First-principles data

We ran DFT-r2SCAN on AlSiSb (P3m1, no. 156) and found that its V/N is 26.3 A^3/atom.

We ran DFT-r2SCAN on Ba5Sr3Ca2Zn2 (I4mm) (I4mm order with 29% unlike pairs) and found that its V/N is 48.3 A^3/atom.

When BaAu (Pnma) (+0.75% uniaxial strain along [010]) is calculated with PET-MAD-S 1.6 (machine-learned potential), the V/N is 33.2 A^3/atom. As measured, unstrained BaAu (Pnma) has a volume of 32.83 Å³/atom (diffraction).

We ran r2SCAN+D3(BJ) on Bi₂Sb₂S₃Te₃ (P2/m, no. 10) and found that its V/N is 29.8 A^3/atom.

We ran DFT-r2SCAN on Ag₂InSbSe₄ (Aem2, no. 39) and found that its V/N is 28.5 A^3/atom.

When Cs₂NpBr₆ (Fm-3m, no. 225) is calculated with DFT-PBEsol (remark: not the ground state), the V/N is 36.8 A^3/atom.

We ran DFT-PBEsol on Ti₅Ir (Cmmm, no. 65) and found that its V/N is 15.5 A^3/atom.

We ran PET-OMAD-S (machine-learned potential) on Ti₅ZnGa₂ (I4/mmm, no. 139) and found that its V/N is 15.3 A^3/atom.

When rock salt gallium monotelluride (at 2 GPa) is calculated with DFT (LDA), the V/N is 23.4 A^3/atom. In experiments on GaTe (C2/m) at ambient pressure, the volume is 29.94 Å³/atom (diffraction).

We ran DFT-PBEsol on Cd3SeTe2 (I4/mmm) and found that its V/N is 25.6 A^3/atom.

When K₂CaCl₄ (I4/mmm, no. 139) is calculated with TPSS, the V/N is 33.2 A^3/atom.

We ran DFT-r2SCAN on NbV₂P (Cmcm, no. 63) and found that its V/N is 14.0 A^3/atom.

When HfMoN2 (P-6m2) is calculated with DFT-r2SCAN, the V/N is 11.0 A^3/atom.

We ran MACE-MPA-0 (machine-learned potential) on B19 TiPt (under uniaxial strain of +4.5% in the [010] direction) and found that its V/N is 15.9 A^3/atom. In the lab, unstrained TiPt (Pm-3m) shows a volume of 16.26 Å³/atom (diffraction).

When Pb₂Zn₂SeTe₃ (P-4m2, no. 115) is calculated with PBEsol+D3(BJ), the V/N is 32.1 A^3/atom.

We ran PET-OMat-S (machine-learned potential) on Ga₄AlN₂P₃ (R3m, no. 160) (at 10 GPa) and found that its V/N is 15.4 A^3/atom.